{"compound": "orthorhombic HfAg2S3", "space_group": "Cmce, no. 64", "method": "hybrid DFT (HSE06)", "computed minimum direct band gap [eV]": 2.28, "computed electronic band gap Eg with SOC included [eV]": 1.95}
{"compound": "Si with 45% Ge, doped with 10^19.87 cm⁻³ B, grown at 900 °C with 10^0 bar of hydrogen, annealed at 625 °C", "method": "Our DFT code (r2SCAN)", "remark": "an upper limit", "log10 of the compensating charge concentration in cm⁻³": 12}
{"compound": "CaAuPb", "space_group": "P-6m2", "method": "DFT (r2SCAN)", "atomic volume [Å3/atom]": 25.3}
{"compound": "H|Si2|Cl at +0.5% strain with 17×10¹² holes per cm²", "method": "DFT (r2SCAN)", "band gap change due to the Stark effect [meV]": -31, "Vg [V]": -1.68, "capacitive effective thickness [nm]": 1.73}
{"compound": "tetragonal AlNaC", "space_group": "P4/nmm, no. 129", "method": "DFT (r2SCAN)", "magnetic moment [μB per atom]": 0.00}
{"compound": "hexagonal CeSbH", "space_group": "P63/mmc, no. 194", "method": "r2SCAN+rVV10", "atomic volume [Å3/atom]": 20.1}
{"compound": "cubic PtSiS", "space_group": "P213, no. 198", "method": "DFT (r2SCAN)", "G-modulus [GPa]": 92, "Young's modulus E [GPa]": 232}
{"compound": "Ca3Si5 on Si, La first, 3/3 Sn in plane 1, doped to 3 × 10²⁰ cm⁻³", "method": "VASP (PBE)", "energy depth of EF within the slab's own electronic bands [eV]": 0.00, "log₁₀ of the contact resistivity for n-type doping [Ω cm²]": -9.33, "log10 of the p-type specific contact resistance [Ω cm²]": -8.56}
{"compound": "CuI doped to 10^15.1 cm⁻³ with lithium and grown at 200 °C with the anion chemical potential a fraction 1 of the way from the anion-poor to the anion-rich limit", "method": "VASP (PBEsol with hybrid band edges)", "log10 hole carrier concentration (cm-3)": 19.03, "log10 of the solubility limit in cm⁻³": 21.17, "supersaturation expressed as a chemical potential difference [eV]": -0.570}
{"compound": "cubic ordered Ga0.75Al0.25Sb", "space_group": "P-43m, no. 215", "method": "r2SCAN+rVV10", "crystallographic density Dx [g cm⁻³]": 5.24, "decomposition energy (negative if stable) [meV/atom]": 3, "atomisation energy per atom [eV per atom]": 3.21}
{"compound": "orthorhombic YNdTe3", "space_group": "Cmcm, no. 63", "method": "DFT (r2SCAN)", "atomic volume [Å3/atom]": 33.5}
{"compound": "ThClF3", "space_group": "Pnma", "method": "r2SCAN+rVV10", "crystallographic density Dx [g cm⁻³]": 6.85, "atomisation energy per atom [eV per atom]": 6.06}
{"compound": "NbN on nitride planes Al·Al·Al·Al·Ga·Al·Al·Al·Al·Al·Ga·Al on GaN at −1.3% strain, In in channel plane 2", "method": "DFT (PBEsol)", "remark": "planes in order from the GaN", "2DEG sheet density [10¹²/cm²]": 22.5, "average barrier height [eV]": 1.54, "smallest buckling of any nitride plane [Å]": 0.57, "depth of the 2DEG in the channel [Å]": 3.59, "intersubband energy separation ΔE [eV]": 0.970}
{"compound": "NdCuSi", "space_group": "P63/mmc", "system": "(0001) surface", "method": "DFT (r2SCAN)", "surface energy σ [J m⁻²]": 1.71}
{"compound": "ZrGeAs", "space_group": "P4/nmm", "method": "r2SCAN+rVV10", "formation energy [eV per atom]": -0.85}
{"compound": "tetragonal Ga5In3Hg4S16", "space_group": "I-4, no. 82", "system": "(110) face", "method": "r2SCAN+rVV10", "semi-local DFT ionization potential (IP) [eV]": 7.06, "semilocal EA [eV]": 5.24}
{"compound": "orthorhombic AlInNi4Tm2", "space_group": "Pmm2, no. 25", "method": "DFT (PBEsol)", "remark": "4f moments left out", "magnetic moment [μB per atom]": 0.00}
{"compound": "hexagonal CsAs4O6I", "space_group": "P6/mmm, no. 191", "method": "hybrid DFT (HSE06)", "computed minimum direct band gap [eV]": 4.09}
{"compound": "orthorhombic Ru2LiGe2", "space_group": "Amm2, no. 38", "system": "(001) face", "method": "DFT (r2SCAN)", "surface energy σ [J m⁻²]": 0.60}
{"compound": "triclinic AlGa7Be3I16", "space_group": "P1, no. 1", "method": "r2SCAN+rVV10", "computed band gap [eV]": 2.52}
{"compound": "C15 Cu2Mg", "method": "DFT (PBE)", "atomic volume [Å3/atom]": 14.6, "lab value": "volume = 14.42 Å³/atom (diffraction)"}
{"compound": "orthorhombic Al4Pa", "space_group": "Imma, no. 74", "system": "H in an interstitial position", "method": "DFT (r2SCAN)", "binding energy Eb of one inserted H atom [eV]": 0.08, "relaxation volume Ω_rel of an interstitial hydrogen atom [Å³]": 1.5, "change in the cell's net magnetic moment due to a single hydrogen interstitial [μ_B]": 0.00}
{"compound": "monoclinic ScLuO2Cl2", "space_group": "P2/m, no. 10", "method": "DD-r2SCANH with spin-orbit coupling", "excess of the smallest direct bandgap over the fundamental bandgap at the DD-r2SCANH level [eV]": 0.27}
{"compound": "orthorhombic Ta2TlRbO6", "space_group": "Imma, no. 74", "method": "DFT (r2SCAN)", "magnetic moment [μB per atom]": 0.00}